{"compound": "Cu6SeS5", "space_group": "P3m1", "system": "at 1.5 GPa", "method": "r2SCAN+SOC", "density of states within about 0.4 eV of the Fermi level [states/eV per atom]": 0.317}
{"compound": "V6PtPd", "space_group": "Pm-3", "method": "PBEsol", "lowest optical phonon at the zone centre (negative if imaginary) [cm⁻¹]": 94.19}
{"compound": "BiF3", "space_group": "Pnma", "measured": "a = 6.56, b = 7.017, c = 4.845 Å (powder XRD, on the paper's own axes); BiF3 (phase not stated): density 8.32 g/cm³", "method": "PBE", "lattice constant a [Å]": 6.549, "lattice constant b [Å]": 7.106, "lattice constant c [Å]": 5.100, "density [g/cm³]": 7.443, "mean distance to the nearest neighbour [Å]": 2.323, "shortest distance from F to its first shell of neighbours [Å]": 2.261}
{"compound": "Mn6IrNi", "space_group": "P4/mmm", "method": "PBE", "magnetic moment [μB per atom]": 0.13}